First-principles data

rVV10 predicts that monoclinic Hf₂PtSe₃STe₂ (Cm, #8) ((001) in-plane biaxial strain of +3%) has an average volume per atom of 27 A^3/atom.
DFT (LDA) gives cubic HgTe (F4̄3m, #216) an average volume per atom of 34 A^3/atom. Experimentally, it has a volume of 33.85 Å³/atom (diffraction).
PET-MAD-S 1.6 (machine-learned potential) gives rhombohedral Ca₂SeTe (R3̄m, #166) an average volume per atom of 29 A^3/atom.
MACE-MPA-0 (machine-learned potential) gives rhombohedral Pb₄CdSTe₄ (R3̄m, #166) an average volume per atom of 32 A^3/atom.
DFT-PBEsol predicts that ScYN2 (P2/m) has an average volume per atom of 13 A^3/atom.
DFT-PBEsol gives Ti2NbV2Fe (C2/m) (-4.5% biaxial strain in the (100) plane) an average volume per atom of 14 A^3/atom.
MS2 gives CdHgS2 (P3m1) (+2.4% biaxial strain in the (0001) plane) an average volume per atom of 26 A^3/atom.
rVV10 gives orthorhombic HgBr₂ (Cmc2₁, #36) an average volume per atom of 32 A^3/atom. As measured, it has a volume of 32.73 Å³/atom (diffraction).
DFT-HSE06 predicts that monoclinic Li₂ZnSnS₂Se₂ (C2, #5) has an average volume per atom of 23 A^3/atom.
DFT-PBEsol predicts that monoclinic LaScGeO₅ (C2/c, #15) has an average volume per atom of 13 A^3/atom.
DFT-PBEsol predicts that V4InZnC2 (P-6m2) has an average volume per atom of 12 A^3/atom.
DFT-PBEsol gives γ'-MoC (P6₃/mmc, #194) an average volume per atom of 10 A^3/atom.
DFT-HSE06 predicts that tetragonal RhSn₂ (I4/mcm, #140) has an average volume per atom of 19 A^3/atom. In the lab, it shows a volume of 19.25 Å³/atom (diffraction).
SevenNet-l3i5 (machine-learned potential) gives tetragonal NbRh₂Hg (I4/mmm, #139) ((001) in-plane biaxial strain of -1%) an average volume per atom of 16 A^3/atom.
DFT-HSE06 predicts that Cd5S3Te2 (I-4m2) (-1.5% uniaxial strain along [001]) has an average volume per atom of 29 A^3/atom.
Stillinger-Weber (force field) gives monoclinic Cd₃ZnSe₃Te (Cm, #8) (-0.75% axial strain in the [100] direction) an average volume per atom of 28 A^3/atom.
PET-OMat-S+D3(BJ) (machine-learned potential) gives AgHS (Aem2) (-1.5% biaxial strain in the (100) plane) an average volume per atom of 18 A^3/atom.
vdW-DF3-opt2 gives hexagonal Ti₂Sn (P6₃/mmc, #194) an average volume per atom of 18 A^3/atom. In the lab, it shows a volume of 17.81 Å³/atom (diffraction).
EAM (force field) gives TiMo5 (C2/m) an average volume per atom of 16 A^3/atom.
PET-MAD-S 1.6+D3(BJ) (machine-learned potential) predicts that hexagonal Kr (P6₃/mmc, #194) (pressure: 3 GPa) has an average volume per atom of 33 A^3/atom.
DFT-r2SCAN predicts that tetragonal BaZn₂Ge₂ (I4/mmm, #139) has an average volume per atom of 22 A^3/atom.
HSE06+D3(BJ) predicts that monoclinic CuC₄N₂H₄Cl₂ (C2/m, #12) (pressure: 3 GPa) has an average volume per atom of 10 A^3/atom. In the lab, CuC4N2H4Cl2 (C2/m) at ambient pressure shows a volume of 11.75 Å³/atom (295 K, diffraction).
DFT-r2SCAN predicts that orthorhombic In₅PAsSb₃ (Imm2, #44) has an average volume per atom of 32 A^3/atom.
DFT (LDA) predicts that BAl3Sb4 (R3m) (at 1.5 GPa) has an average volume per atom of 25 A^3/atom.
rMS-RPBEl predicts that orthorhombic BeCdSeTe (Pmm2, #25) has an average volume per atom of 26 A^3/atom.
DFT-PBEsol predicts that monoclinic Sn₄SiGe₃ (Cm, #8) (-0.5% axial strain in the [001] direction) has an average volume per atom of 28 A^3/atom.
DFT-r2SCAN gives orthorhombic Cs₃Br₂Cl (Cmcm, #63) an average volume per atom of 47 A^3/atom.
DFT-PBEsol gives orthorhombic GeSiO₄ (Cmmm, #65) (pressure: 4 GPa) an average volume per atom of 8 A^3/atom.
GFN1-xTB (tight binding) predicts that Si2CGe (P3m1) (+1.6% biaxial strain in the (0001) plane) has an average volume per atom of 17 A^3/atom.
r²SCAN+D3(BJ)-ATM gives CsNa2ScP2O8 (P-3m1) an average volume per atom of 14 A^3/atom.
r²SCAN+SOC predicts that tetragonal Y₂BiO₂ (I4/mmm, #139) (+3% axial strain in the [100] direction) has an average volume per atom of 20 A^3/atom.
TM predicts that MgTiAuAg (F-43m) has an average volume per atom of 17 A^3/atom.